1. ilmenite-type CuVO3 (space group R-3): MACE-MPA-0 (machine-learned potential) cell volume per atom 11 Å^3/atom
2. zinc-blende MgTe, uniaxially strained by -1% along [001]: DFT-LDA cell volume per atom 33 Å^3/atom [measured: unstrained MgTe (P63mc): volume 33.00 Å³/atom (diffraction)]
3. MgAuCuSn (space group F-43m): rev-vdW-DF2 cell volume per atom 18 Å^3/atom
4. lanthanum platinum iodide LaPtI (space group P-3m1): PET-OMat-S+D3(BJ) (machine-learned potential) cell volume per atom 32 Å^3/atom
5. magnesium cadmium iodide Mg2CdI6 (space group C2/m): PET-OMat-S+D3(BJ) (machine-learned potential) cell volume per atom 34 Å^3/atom
6. Ba2MoO4 (space group I4/mmm): r²SCAN cell volume per atom 15 Å^3/atom
7. LaLu4AgS8 (space group R3m): LC-ωPBE cell volume per atom 25 Å^3/atom
8. intermetallic Ti2AuZn (space group I4/mmm): vdW-DF3-opt1 cell volume per atom 16 Å^3/atom
9. CoSbS (space group Pca2_1): GGA-PBEsol cell volume per atom 16 Å^3/atom [measured: CoSbS (Pmn21): volume 17.15 Å³/atom (diffraction)]
10. lanthanum scandium sulfide LaSc3S4 (space group Pm-3m), biaxial ε_∥ = -1.5%, (001) plane: GGA-PBEsol cell volume per atom 19 Å^3/atom
11. cerium phosphide Ce3P4 (space group R-3m): GGA-PBEsol cell volume per atom 23 Å^3/atom
12. O (space group P42/mnm), at 4.5 GPa: HSE06+D3 (remark: doubtful: two programs disagree under rVV10) cell volume per atom 13 Å^3/atom
13. indium gallium phosphide In2GaP3 (space group I-4m2), biaxial ε_∥ = -1.5%, (001) plane: mBEEF cell volume per atom 24 Å^3/atom
14. cesium palladium hydride Cs2PdH6 (space group Fm-3m), at a pressure of 3 GPa: PET-MAD-S 1.6+D3(BJ) (machine-learned potential) cell volume per atom 17 Å^3/atom
15. calcium magnesium nitride CaMg2N2 (space group P-3m1), uniaxially strained by -1.5% along [0001]: CHGNet 0.3.0 (machine-learned potential) cell volume per atom 13 Å^3/atom
16. NiIn (space group P63/mmc): BEEF-vdW cell volume per atom 18 Å^3/atom
17. Sr2Sb (space group I4/mmm): GGA-PBEsol cell volume per atom 36 Å^3/atom [measured: volume 36.29 Å³/atom (diffraction)]
18. wurtsalt ZnZrN2, at a pressure of 2.5 GPa: r²SCAN cell volume per atom 12 Å^3/atom
19. zirconium vanadium sulfide ZrVS4 (space group Cm): r²SCAN+D3(BJ) cell volume per atom 20 Å^3/atom
20. intermetallic TiFeCuIn (space group F-43m): LAK (remark: not the ground state; doubtful) cell volume per atom 16 Å^3/atom
21. 2H-WS2 (space group P6_3/mmc), biaxial ε_∥ = +2%, (0001) plane: vdW-DF3-opt1 cell volume per atom 18 Å^3/atom [measured: unstrained WS2 (P63/mmc): volume 17.68 Å³/atom (diffraction)]
22. La3NAs2 (space group Immm): HSE cell volume per atom 26 Å^3/atom
23. ordered AlP0.8As0.2 (space group I-4), at a pressure of 1.5 GPa: DFT-LDA cell volume per atom 20 Å^3/atom
24. sodium lithium tantalum sulfide NaLiTa2S4 (space group P-3m1): GGA-PBEsol cell volume per atom 16 Å^3/atom